Computed values

When AlGa2BN4 (Pm, No. 6) is calculated with GW (G0W0@PBE), the calculated VBM–CBM gap is 3.86 eV.
We ran DFT-r2SCAN on In3Cu4Au (P-6m2, No. 187) (in the unit cell of AuPd4In3) and found that its density of states within about 0.2 eV of the Fermi energy is 0.346 states/eV per atom.
We ran DFT-HSE06 on a nanosheet of ordered Cd0.5Zn0.5Cl2 and found that its calculated minimum direct band gap is 5.720 eV.
We ran PW91 on Hg4TeSe2S (P-42m, No. 111) and found that its Debye characteristic temperature from elastic data is 140.7 K.
When hexagonal LiO (P6_3/mmc, No. 194) (uniaxially strained by +1% along [11-20]) is calculated with DFT-PBEsol, the CBM effective mass is 0.90 m₀.
When Au2CaO4 (I4_1/a, No. 88) is calculated with HSE06@PBE, the calculated VBM–CBM gap is 3.21 eV.
We ran HSE03 on TiGeO4 (Cmmm, No. 65) and found that its calculated VBM–CBM gap is 2.53 eV.
Experimentally, BiSI (Pnma) has a highest zone-centre phonon of 284 cm⁻¹ (film, Raman). When demicheleite-(I) (BiSI) (Pnma, No. 62) (uniaxially strained by +3% along [010]) is calculated with r2SCAN+D4 (remark: without LO-TO splitting), the highest optical phonon frequency at Γ is 299 1/cm.
We ran GLLB-SC on ordered Sn0.5Ge0.5Se (Pmc2_1, No. 26) (uniaxially strained by -1% along [100]) and found that its mh* (harmonic average over directions) is 0.404 m₀.
We ran DFT-PBE on H2InCrO4 (Pm, No. 6) and found that its volume is 9.2 Å3/atom.
When a sheet of YZrCl2 (+3.6% biaxial strain in its plane) is calculated with DFT-PBE, the average nearest-neighbor distance is 2.728 Å, the separation of the outermost nuclei along the surface normal is 5.962 Å, the distance from chlorine to the closest atom in its first coordination shell is 2.689 Å and the longest center-to-vertex distance in the Cl coordination polyhedron is 2.767 Å.
When Al3Ga4Sb7 (R3m, No. 160) is calculated with rSCAN (remark: doubtful: it includes the strain energy of another functional's geometry), the E_f is -0.25 eV atom⁻¹.
We ran DFT-r2SCAN on InBAs2 (P-4m2) (+1.5% biaxial strain in the (001) plane) and found that its elastic strain energy is 3.854 meV atom⁻¹ and its half-trace of the in-plane stress tensor (compression negative) is 2.022 GPa.
When unstrained BaFBr (P4/nmm) is measured, the volume is 25.20 Å³/atom (diffraction). We ran DFT-PBE on matlockite-type BaFBr (P4/nmm) (-1.2% uniaxial strain along [110]) and found that its volume is 26.0 Å3/atom.
When ordered Si0.5Ge0.5 (R-3m, No. 166) (under biaxial strain of -1% in the (0001) plane) is calculated with GFN1-xTB (tight binding), the lowest ω_opt(Γ) (< 0 if imaginary) is 68.60 1/cm.
When CaMnZn (P4/nmm) is calculated with LAK, the magnetic moment per atom is 1.13 Bohr magnetons per atom.